Computed values

1. LiAg2Al (space group Fm-3m): PET-OMat-S (machine-learned potential) polycrystalline longitudinal sound velocity 4.239 km/s, shear sound speed (polycrystalline) 2.300 km/s, Debye temperature from elastic constants 303.7 K
2. MnFe3 (space group P-6m2): AM05 computed Eg 0.0 eV
3. HfZr4C2N3 (space group R3m, no. 160), at 8 GPa: SCAN average volume per atom 12 Å^3/atom
4. AlBP2 (space group P-4m2, no. 115): GGA-PBEsol (remark: doubtful) εs 11
5. Hf2ZrTiS8 (space group P-42m, no. 111): HSE03 computed minimum vertical band gap 1.338 eV
6. Ca2SbF (space group R-3m, no. 166): GGA-PBE CBM effective mass 0.32 m0
7. ordered Ge0.25Si0.75 (space group P3m1, no. 156): PET-OMAD-S (machine-learned potential) (remark: without LO-TO splitting) ω_max(Γ) 484 cm^-1; vs measured: Ge0.25Si0.75 (diamond-type random alloy, Fd-3m): highest zone-centre phonon = 502 cm⁻¹ (film, 300 K, Raman scattering)
8. Sn2Ge5C (space group P3m1, no. 156): PET-OMat-S (machine-learned potential) average volume per atom 24 Å^3/atom